Simulation summary

[HISS] La2In2O2Se3S [Pmc21]: computed band gap = 2.38 eV
[GGA-PBEsol] zinc-blende GaSb [F-43m]: lattice constant a = 6.112 Å, density = 5.570 g/cm³, mean distance to the nearest neighbour = 2.647 Å, shortest distance from Sb to its first shell of neighbours = 2.647 Å, longest distance from Sb to its first shell of neighbours = 2.647 Å; vs experiment: a = 6.13 Å (zincblende), density = 5610 kg/m³ (zincblende, 298 K)
[HSE] RbTlO2 [R3m, rhombohedral], on the lattice of KTlO2: computed band gap = 2.34 eV
[HSE] InO [I4/mmm, tetragonal]: computed band gap = 1.63 eV
[GGA-PBEsol] Nb2AlC [R3m]: phonon-limited resistivity at 300 K = 16.1 μΩ cm; vs experiment: Nb2AlC (P63/mmc): resistivity = 39 μΩ cm (295 K)
[HSE] CaInAlCl5F [P1, triclinic]: volume = 27.2 Å³/atom
[r²SCAN] Sc3Sn [P63/mmc, hexagonal]: volume = 22.8 Å³/atom
[PET-MAD-S 1.6 (machine-learned potential)] LiBaSF [P4/nmm, tetragonal]: energy of formation = -2.80 eV/atom
[r²SCAN] Na2AuF [R-3m]: energy of formation = -1.50 eV/atom
[AM05] Sr2Cu2SSeF2 [P4mm, tetragonal]: mean electron mass = 0.28 m_e
[r²SCAN] Ba4As2HBr [R-3m], +1.5% biaxial strain in the (0001) plane: static permittivity = 18.9
[r²SCAN] Nb6C2ON3 [Cm], +2.4% biaxial strain in the (001) plane: lattice constant a = 10.81 Å, lattice constant b = 5.998 Å, lattice constant c = 5.169 Å, density = 7.326 g/cm³, mean distance to the nearest neighbour = 2.097 Å, shortest distance from C to its first shell of neighbours = 2.076 Å
[r²SCAN] TaAl [P63/mmc, hexagonal]: lattice constant a = 2.923 Å, lattice constant c = 9.216 Å, density = 10.13 g/cm³, mean distance to the nearest neighbour = 2.856 Å
[GGA-PBEsol] BaCrNiAs2 [I-4m2, tetragonal], at 16 GPa: net moment = 0.33 μB/atom
[DFT-LDA] Y2S2Te [P-3m1, trigonal]: hole mass (harmonic mean over directions) = 0.342 m_e
[HSE12s] Ti2PdAl3 [R-3m, rhombohedral], on the lattice of Zr2PdAl3: density of states within about 0.2 eV of the Fermi level = 0.319 states/eV per atom, spin polarisation near the Fermi level = -35.63 %, largest spin moment on one atom = 1.285 μB